Crystal	Space group	Case	Method	Result	experimental value
FeCo2NiB2	Cm	-	DFT-LDA	net magnetic moment μ 0.7 Bohr magnetons per atom	-
rhombohedral chromium tribromide (CrBr3)	R-3	-	r²SCAN	maximum site-projected spin moment 3.046 μ_B	ordered moment 2.74 μB (rhombohedral layered, for Cr, 6 K, neutron powder diffraction)
hexagonal Zr2N2S	P63/mmc	arsenic-for-sulfur substitution, substitution level 1/6	MACE-MPA-0+D3(BJ) (machine-learned potential)	substitution energy E_sub 2.0 eV	-
ZrHf5C3N3	Cm	-	GGA-PBE	density 12.05 g/cm^3; mean nearest-neighbour (NN) spacing 2.285 angstrom; length of lattice vector a 16.91 angstrom; b-axis length 3.258 angstrom; lattice constant c 5.633 angstrom; β (conventional cell) 109.4 °	-